We ran rVV10 on Bi3S3O2 [I4/mmm, no. 139] and found that its unit cell dimension a is 3.998 Å, its lattice parameter c is 43.19 Å, its density is 7.264 g/cm3 and its average nearest-neighbor distance is 2.445 Å. Measurements on it find a = 3.967, c = 41.285 Å (diffraction).
We ran DFT-LDA on LaPtSb [F-43m] and found that its lowest optical phonon frequency at Γ (imaginary shown as negative) is 94.04 cm^-1.
We ran DFT-LDA on PdIn [Pm-3m, no. 221] and found that its average volume per atom is 16.6 Å³/atom.
When In2Ga4AlP7 [Imm2, no. 44] (+2% [100] uniaxial strain) is calculated with r2SCAN meta-GGA, the E_strained − E_unstrained is 3.331 meV atom⁻¹ and the uniaxial stress σ (positive in tension) is 2.427 GPa.
We ran r²SCAN+D3(BJ) on NaGaO2 [I-42d, no. 122] and found that its average volume per atom is 12.6 Å³/atom. Experiment gives NaGaO2 (Pna21) a volume of 13.12 Å³/atom (diffraction).
When Be2C3 [Pnnm, no. 58] (+2.4% [010] uniaxial strain) is calculated with DFT (PBEsol) (remark: without LO-TO splitting), the top zone-centre optical mode is 1849 cm^-1.
We ran r2SCAN meta-GGA on quaternary Heusler MnFeCoSi and found that its calculated bandgap is 0.00 eV.
When AgAu2Cu2 [C2/m, no. 12] is calculated with HSE06 hybrid DFT, the average volume per atom is 15.5 Å³/atom.